Calculated properties

BaTe (barium telluride) [Cmcm] | PBE | volume per atom: 41.2 Å^3/atom [measured: BaTe (Fm-3m): volume = 42.62 Å³/atom (diffraction)]
rock-salt RbCl [Fm-3m] | PBE | volume per atom: 37.6 Å^3/atom [measured: volume = 35.63 Å³/atom (diffraction)]